Simulation summary

We ran WC on the RuV8(110) surface [I4/mmm] (6.3 Å film) (remark: doubtful: it includes the strain energy of another functional's geometry) and found that its γ_surf is 3.2 J/m2. We ran HSE06 on the In2Ti2N(11-20) surface [R-3m] (7.8 Å film) and found that its vacuum work function is 3.6 eV. We ran r2SCAN on the point defect V_Co (q = 0) (next to 6 Co and 6 Ni) in Ni3PtCo2 [C2/m] (36-atom cell, from the pure elements) (remark: doubtful: it includes the strain energy of another functional's geometry) and found that its defect formation energy is 1.4 eV. When a neutral Hg vacancy in AgHg2InS4 [I-42m] (32-atom cell, from the pure elements) is calculated with r²SCAN+D3(BJ) (remark: doubtful: it includes the strain energy of another functional's geometry), the defect formation energy is 2.6 eV. When the (110) surface of RhNi4 [I4/m] (11.9 Å film) is calculated with PBEsol, the γ_surf is 2.8 J/m2. We ran HSE12s on the (111) surface of Pd6Ag2B [Fm-3m] (9.3 Å film) and found that its calculated bandgap is 0.0 eV. We ran r2SCAN on the point defect V_Pd (q = 0) (site 3 of 4) in AlPd9Mn2 [P4/mmm] (48-atom cell, from the pure elements) and found that its defect formation energy is 1.6 eV. Measurements on GaTaO4 (P2/c) find a = 4.594, b = 5.572, c = 4.968 Å (powder XRD, on the paper's own axes). When wolframite-type gallium tantalate [P2/c] is calculated with HSE06, the lattice constant a is 4.599 angstrom, the b is 5.580 angstrom, the c-axis lattice parameter is 4.969 angstrom, the density is 8.198 g/cm³, the average nearest-neighbor distance ⟨d_NN⟩ is 1.929 angstrom and the average distance d_avg from Ta to the 6 nearest atoms is 1.996 angstrom. When Ca3SiO (Pnma) is measured, the band gap is 0.87 eV (powder, diffuse reflectance). We ran PBE0 on Ca3SiO [Pnma] and found that its calculated bandgap is 1.2 eV. When the InPdSr(001) surface [Pnma] (4.2 Å film) is calculated with r2SCAN, the vacuum work function is 2.5 eV. When the Ga2Mn2Sc2C(010) surface [C2/m] (6.6 Å film) is calculated with PBEsol, the magnetization M is 0.4 μB per atom. When PbSrGeSe4 [Ama2] is calculated with PBEsol, the E_mix (ref. Sr2GeSe4 and Pb2GeSe4, both Ama2) is -10.62 meV/atom. When the (11-20) surface of ZnInAsSe [R3m] (4.2 Å film) is calculated with HSE06, the ionisation energy is 5.9 eV. We ran rev-vdW-DF2 on a free-standing 2D crystal of ordered In0.5Ga0.5Se [P3m1] (1 layer) (remark: doubtful) and found that its conduction band minimum below the vacuum level is 4.6 eV. When ScAuIn [P-6m2] is calculated with HSE06, the calculated bandgap is 0.0 eV. When Pt2Nb3Ti2Ta [C2] is calculated with PBEsol, the density of electronic states g(E) within roughly 0.4 eV on either side of the Fermi level is 0.770 states/eV per atom and the E_mix (ref. Ta3Nb3Pt2 and Ti3Nb3Pt2, both R32) is -10.11 meV/atom. When the point defect Zr_Hf in Ti3HfSi2C6 [P3m1] (1 in 4) is calculated with HSE06, the calculated maximum bandgap in the neighbourhood of the Fermi energy is 1.456 eV and the calculated HOMO-LUMO energy gap ΔE_HL is 1.456 eV. When the point defect N_i (q = 0) in Al2AgTi [I-4m2] (36-atom cell, from the pure elements) is calculated with HSE06 (remark: doubtful: it includes the strain energy of another functional's geometry), the defect formation energy is -1.6 eV. We ran r²SCAN+D3(BJ) on the point defect As_Se (site 2 of 2) in W2SSe2Te [P3m1] (1 in 8) and found that its lattice constant a is 3.331 angstrom, its c-axis lattice parameter is 13.01 angstrom, its average bond length at the dopant site (3 nearest neighbors) is 2.557 angstrom and its relative change in volume per atom is -0.693 %. We ran HSE06 on a (110) film of TaPt (about 9 Å thick ({11-22} on the underlying hexagonal axes), with Pd for the outermost Pt) and found that its calculated bandgap is 0.0 eV. We ran HSE06 on the Zn2Cd3Se2Te3(100) surface [Imm2] (6.5 Å film) and found that its conduction band minimum below the vacuum level is 3.6 eV. When the InPd7Ge2(100) surface [I4/mmm] (8.0 Å film) is calculated with HSE06, the vacuum work function is 4.6 eV. We ran vdW-DF3-opt2 on the WNbTa2C2(11-20) surface [P3m1] (7.7 Å film) (remark: doubtful: it includes the strain energy of another functional's geometry) and found that its γ_surf is 3.7 J/m2. When NbSn2Se3S3 [Cm] is calculated with r²SCAN-L, the density of electronic states g(E) within roughly 0.4 eV on either side of the Fermi level is 0.266 states/eV per atom.